First-principles data

| Formula | Symmetry | Case | Method | Atomic volume [Å3/atom] | observed |
|---|---|---|---|---|---|
| Hg1 Se1 Te1 Zn1 | R3m, #160 | under biaxial strain of -3% in the (10-10) plane | PBEsol | 27.6 | - |
| Nb1 Si4 Ta1 | P2, #3 | - | r²SCAN | 14.5 | - |
| Cu1 Ni2 Sn1 | Amm2, #38 | pressure: 4.5 GPa | PBE | 13.1 | Cu1 Ni2 Sn1 (Fm-3m) at ambient pressure: volume = 13.05 Å³/atom (diffraction) |
| Heusler MgNi2In | - | under biaxial strain of +0.75% in the (001) plane | AM05 | 14.2 | - |
| Al1 As1 In2 N2 | Pm, #6 | under biaxial strain of -0.8% in the (010) plane | PBEsol | 16.8 | - |
| Pt1 Sn4 Te10 | P-3m1, #164 | - | rev-vdW-DF2 | 29.8 | - |
| HfTiCl8 | P2 | +1.5% uniaxial strain along [001] | PBE+D3(BJ) | 26.6 | - |
| zinc-blende ScN | F-43m | at 4.5 GPa | PET-OMAD-S (machine-learned potential) | 13.7 | ScN (Fm-3m) at ambient pressure: volume = 10.94 Å³/atom (diffraction) |